DFT results

## BAl3P2As2 in #156
optB88-vdW results
remark: without LO-TO splitting
highest zone-center phonon: 657 cm⁻¹

## PbSnSSe in #123, +2% [110] uniaxial strain, lateral dimensions fixed
PET-OMat-S (machine-learned potential) results
remark: without LO-TO splitting
highest zone-center phonon: 94 cm⁻¹

## antifluorite magnesium plumbide, (001) in-plane biaxial strain of +0.75%
PET-OMat-S (machine-learned potential) results
remark: without LO-TO splitting
highest zone-center phonon: 196 cm⁻¹

## Al3As2Sb in #156
PET-MAD-S 1.6 (machine-learned potential) results
remark: without LO-TO splitting
highest zone-center phonon: 366 cm⁻¹

## CdZn3S4 in P3m1
LDA results
remark: without LO-TO splitting
highest zone-center phonon: 356 cm⁻¹

## SrCaSn2O6 in P4/mmm
PBE results
remark: without LO-TO splitting
highest zone-center phonon: 757 cm⁻¹

## α-germanium telluride in #160, under 6 GPa
LDA results
remark: without LO-TO splitting
highest zone-center phonon: 107 cm⁻¹
expt.: GeTe (rhombohedral ferroelectric, R3m) at ambient pressure: highest zone-centre phonon = 127 cm⁻¹ (Raman scattering)

## HfZrNbN3 in #44
PET-OMat-S (machine-learned potential) results
remark: without LO-TO splitting
highest zone-center phonon: 532 cm⁻¹

## Se in P3121, +3.6% shear strain between [0001] and [11-20]
PBE+D3(BJ) results
remark: without LO-TO splitting
highest zone-center phonon: 205 cm⁻¹
expt.: unstrained Se (trigonal, P3121): highest zone-centre phonon = 237 cm⁻¹ (A1 Raman)

## Fe2Co2N in #123
MACE-MPA-0 (machine-learned potential) results
remark: without LO-TO splitting
highest zone-center phonon: 595 cm⁻¹

## FeCoNi in Imm2
PET-OMat-S (machine-learned potential) results
remark: without LO-TO splitting
highest zone-center phonon: 255 cm⁻¹

## TaMoSe4, isolated sheet, in-plane uniaxial ε = -1.5%, ⊥ shortest lattice translation
PBE results
remark: without LO-TO splitting
highest zone-center phonon: 307 cm⁻¹

## full-Heusler NbFe2Al, (001) in-plane biaxial strain of -1.5%
PBE results
remark: without LO-TO splitting
highest zone-center phonon: 351 cm⁻¹

## chalcopyrite silver aluminum selenide in #122, (100) in-plane biaxial strain of -3%
PBE results
remark: without LO-TO splitting
highest zone-center phonon: 355 cm⁻¹

## Ga4TeSe2S in #156
PET-MAD-S 1.6+D3(BJ) (machine-learned potential) results
remark: without LO-TO splitting
highest zone-center phonon: 325 cm⁻¹

## CuAu-ordered Ga2PAs in P-4m2, +1% biaxial strain in the (100) plane
PBE results
remark: without LO-TO splitting
highest zone-center phonon: 326 cm⁻¹

## rock salt scandium nitride in #225, (111) in-plane biaxial strain of +3%, no out-of-plane cell relaxation
PET-MAD-S 1.6 (machine-learned potential) results
remark: without LO-TO splitting
highest zone-center phonon: 306 cm⁻¹
expt.: ScN (Fm-3m): highest zone-centre phonon = 340.7 cm⁻¹ (film, spectroscopic ellipsometry)

## HfTa in #123, cell parameters taken from NbTa
MACE-MPA-0 (machine-learned potential) results
remark: without LO-TO splitting
highest zone-center phonon: 111 cm⁻¹

## AlBP2 in #156
PBEsol results
remark: without LO-TO splitting
highest zone-center phonon: 694 cm⁻¹

## Ge2Sb2SeTe4 in #8
MACE-MPA-0 (machine-learned potential) results
remark: without LO-TO splitting
highest zone-center phonon: 157 cm⁻¹

## Al2AsSb in #160, (10-10) in-plane biaxial strain of +1.6%
SevenNet-0 (machine-learned potential) results
remark: without LO-TO splitting
highest zone-center phonon: 300 cm⁻¹

## wurtzite gallium nitride in #186, +5.4% [0001]/[11-20] shear strain
PBE results
remark: without LO-TO splitting
highest zone-center phonon: 653 cm⁻¹
expt.: unstrained GaN (P63mc): highest zone-centre phonon = 692 cm⁻¹ (300 K, inelastic x-ray scattering)

## beta-bismuth niobate
r2SCAN results
remark: without LO-TO splitting
highest zone-center phonon: 886 cm⁻¹
expt.: highest zone-centre phonon = 900 cm⁻¹ (powder, Raman scattering at room temperature)

## Sn3C2Ge in #44
PBE+D3 results
remark: without LO-TO splitting
highest zone-center phonon: 534 cm⁻¹

## BaCaTi2O6 in #123, (001) in-plane biaxial strain of +1%
PBEsol results
remark: without LO-TO splitting
highest zone-center phonon: 782 cm⁻¹

## CoFePdNi5 in #123
MACE-MPA-0 (machine-learned potential) results
remark: without LO-TO splitting
highest zone-center phonon: 251 cm⁻¹

## AgCuAl in #156, under 3 GPa
r2SCAN results
remark: without LO-TO splitting
highest zone-center phonon: 306 cm⁻¹

## osbornite (titanium nitride), (110) in-plane biaxial strain of +1.5%
GFN1-xTB (tight binding) results
remark: without LO-TO splitting
highest zone-center phonon: 279 cm⁻¹

## In3GaSe4 in #121
PBE results
remark: without LO-TO splitting
highest zone-center phonon: 244 cm⁻¹

## SiGe in #160, (0001) in-plane biaxial strain of +2.4%
PET-MAD-S 1.6 (machine-learned potential) results
remark: without LO-TO splitting
highest zone-center phonon: 437 cm⁻¹
expt.: Si0.5Ge0.5 (diamond-type random alloy, Fd-3m): highest zone-centre phonon = 490 cm⁻¹ (film, 300 K, Raman scattering)

## Sn2SSe, sheet, +2.4% uniaxial strain along a shortest lattice vector, other dimensions held
PBE results
remark: without LO-TO splitting
highest zone-center phonon: 272 cm⁻¹

## YScAl2O6 in I-42m
PBEsol results
remark: without LO-TO splitting
highest zone-center phonon: 816 cm⁻¹